{"formula": "S4 Se6 Ti2 V3", "sg": "P3m1", "xc": "DFT-LDA", "net magnetization [μ_B/atom]": 0.15}
{"formula": "Al2 Ga2 In3 P7", "sg": "R3m", "xc": "HSE06 hybrid DFT", "formation energy [eV per atom]": -0.47}
{"formula": "Ru2CuAl3", "sg": "Amm2", "xc": "PET-OMat-S (machine-learned potential)", "remark": "doubtful: it relaxed to a cell whose proportions differ from the given one's by over 8%", "formation energy [eV per atom]": -0.36}
{"formula": "C3 Mo3 Ti2 W1", "sg": "P3m1", "xc": "HSE12s+SOC", "computed band gap E_g [eV]": 0.00}
{"formula": "Y2Rh3Zn", "sg": "R-3m", "xc": "PET-MAD-S 1.6 (machine-learned potential)", "remark": "without LO-TO splitting", "top zone-centre optical mode [cm-1]": 279}
{"formula": "CuInTe2", "sg": "I-42d", "xc": "PET-OMAD-S (machine-learned potential)", "isotropic shear modulus μ (Hill approximation) [GPa]": 18.21, "E_Hill [GPa]": 48.56, "second-order elastic constant C11 [GPa]": 62.57, "second-order elastic constant C12 [GPa]": 41.10, "second-order elastic constant C13 [GPa]": 41.37, "second-order elastic constant C33 [GPa]": 63.34, "lab value": "Young's modulus 64 GPa (chalcopyrite, ultrasound)"}
{"formula": "tungsten diphosphide", "sg": "C2/m", "case": "+3.6% shear strain between [100] and [010]", "xc": "HSE06 hybrid DFT", "computed band gap E_g [eV]": 0.00, "lab value": "unstrained WP2 (Cmc21): band gap 0 eV (a metal, no gap)"}
{"formula": "O2 Sb1 Sm2", "sg": "I4/mmm", "xc": "DFT (PBEsol)", "crystallographic density D_x [g/cc]": 7.481, "avg. NN distance r_NN [Å]": 2.505, "a-axis lattice constant [Å]": 3.874, "c-axis lattice parameter [Å]": 13.44, "mean Sm-site bond distance (CN = 4) [Å]": 2.250, "lab value": "a = 3.922 Å (single crystal, 293 K, single-crystal X-ray diffraction)"}
{"formula": "L12 FePt3", "sg": "Pm-3m", "case": "+3% uniaxial strain along [110], other dimensions held", "xc": "r2SCAN meta-GGA", "remark": "not the ground state", "lowest optical phonon frequency at Γ (imaginary shown as negative) [cm-1]": 84.92}
{"formula": "As4 Ge2 K3 Rb1", "sg": "Cm", "xc": "r2SCAN meta-GGA", "volume [A^3/atom]": 31.7}
{"formula": "Cd1 Hg2 Mg1 Te4", "sg": "P3m1", "xc": "r²SCAN-L", "remark": "doubtful: the gap is so narrow that the bands may be inverted", "hole conductivity effective mass (directional harmonic mean) [m0]": 0.105}
{"formula": "Br6 Cs2 Li1 Sb1", "sg": "Fm3̄m", "xc": "DFT (PBEsol)", "volume [A^3/atom]": 33.0}